Computed values

Q: What does PET-OMat-S (machine-learned potential) give for Cd1 Ge1 N1 P1 (space group P3m1)?
A: The shear modulus (VRH average) is 36.18 GPa, the isotropic Young's modulus in the Voigt–Reuss–Hill (VRH) scheme is 93.51 GPa, the c11 is 129.4 GPa, the c12 is 55.35 GPa, the c13 is 34.36 GPa and the c33 is 169.6 GPa.

Q: What does PBEsol give for hexagonal trirubidium antimonide (-4.5% uniaxial strain along [1-100], other dimensions held) (remark: without LO-TO splitting)?
A: The maximum zone-center phonon frequency (no LO-TO splitting) is 106 1/cm.

Q: What does PBEsol give for Ge1 O4 Si1 (space group P312)?
A: The computed min. direct gap is 4.333 eV.

Q: What does rigid-ion Morse (force field) give for Ge1 O6 Ti1 Zn2 (space group R3)?
A: The compression modulus is 178 GPa.

Q: What does PBE give for zinc germanium dinitride (space group R3m) (-1% uniaxial strain along [0001])?
A: The volume per atom is 12.0 Å³/atom.
When unstrained ZnGeN2 (Pna21) is measured, the volume is 11.40 Å³/atom (diffraction).

Q: What does HSE06@PBE give for S3 Se1 W2 (space group P-3m1)?
A: The computed band gap is 1.12 eV.

Task: estimate the PBEsol result for Co1 Ni6 Pt1 Si8 (space group Pm) (at 5 GPa).
Answer: maximum first-shell Pt–neighbour separation r_max 2.746 Å and volume change -2.479 %

Task: estimate the vdW-DF2 result for B2 lithium bromide.
Answer: energy relative to the rock-salt phase 267.9 meV atom⁻¹